First-principles data

C3Mo2N4Ti5 (Cm)
functional: PBEsol
enthalpy of formation: -1.22 eV atom⁻¹

tungsten molybdenum telluride WMo3Te8 (Pmm2), under uniaxial strain of +2% in the [100] direction, other dimensions fixed
functional: rev-vdW-DF2
average nearest-neighbour interatomic distance: 2.732 Å
shortest Te–X distance (X in the first shell): 2.731 Å
maximum distance from Te to its first-shell neighbors: 2.747 Å

Cu-Ag-Sn compound Cu2AgSn (Fm-3m)
functional: r2SCAN
unit cell dimension a: 6.304 Å
calculated density: 9.375 g/cc
average nearest-neighbour interatomic distance: 2.730 Å
shortest Cu–X distance (X in the first shell): 2.730 Å
maximum distance from Cu to its first-shell neighbors: 2.730 Å

aluminum copper indium oxide AlCu2InO4 (P2/m)
functional: MACE-MPA-0 (machine-learned potential)
enthalpy of formation: -1.68 eV atom⁻¹

BaNiS2 (P4/nmm), +2% uniaxial strain along [001]
functional: r2SCAN
N(E) within ~0.2 eV of E_F: 0.397 states/eV per atom
strain energy E_s: 2.563 meV atom⁻¹
uniaxial stress (+ tensile, − compressive): 1.967 GPa

HfS3Se3W2, two-dimensional crystal
functional: PBEsol
remark: without LO-TO splitting
highest-frequency Γ mode without LO–TO splitting: 405 1/cm

Al2PAs (R3m)
functional: LDA
m_e*: 0.32 m₀

HfOS (P2_13)
functional: r2SCAN
computed minimum direct band gap: 4.004 eV

ScTaV2Re2 (Imm2), at 8 GPa
functional: CHGNet 0.3.0 (machine-learned potential)
volume per atom: 15.7 Å^3/atom

ZrZn3 (Pm-3m), on the lattice of TiZn3
functional: LDA
N(E) within ~0.2 eV of E_F: 0.582 states/eV per atom
⟨v_F⟩: 4.489 10⁵ m/s
polycrystalline shear modulus in the Voigt-Reuss-Hill approximation: 78.36 GPa
Young's modulus (Voigt–Reuss–Hill average): 207.8 GPa
elastic constant C11: 255.9 GPa
elastic constant C12: 170.2 GPa

lanthanum niobium oxide LaNbO4 (P-4m2), at 12 GPa
functional: PBEsol
unit cell dimension a: 3.543 Å
length of lattice vector c: 5.530 Å
calculated density: 7.075 g/cc
average nearest-neighbour interatomic distance: 2.132 Å
average distance from the La site to its 4 nearest neighbors: 2.263 Å
experiment: LaNbO4 (monoclinic, C2/c) at ambient pressure: density 5.906 g/cm³ (powder, X-ray density, XRD unit cell)

GeO3Pb (Pm-3m)
functional: RPBE
remark: doubtful
N(E) within ~0.2 eV of E_F: 0.020 states/eV per atom

CuPt-ordered AsGa2P
functional: GW (G0W0@PBEsol)
computed minimum direct band gap: 1.787 eV
experiment: GaP0.5As0.5 (alloy, F-43m): smallest direct gap 2.04 eV (polycrystal, 1e+17 carriers per cm³, 300 K, electroreflectance)

tantalum niobium chromium nitride Ta2NbCrN4 (P3m1), ε_biax = -1.5% in the (11-20) plane
functional: SevenNet-0 (machine-learned potential)
remark: doubtful: it relaxed to a cell whose proportions differ from the given one's by over 8%
volume per atom: 11.9 Å^3/atom

aluminum arsenide AlAs, +4.5% axial strain in the [001] direction
functional: GFN1-xTB (tight binding)
volume per atom: 22.0 Å^3/atom
experiment: unstrained AlAs (F-43m): volume 22.67 Å³/atom (diffraction)

Hf3Nb (Pmm2)
functional: PBE
remark: doubtful: it includes the strain energy of another functional's geometry
enthalpy of formation: 0.12 eV atom⁻¹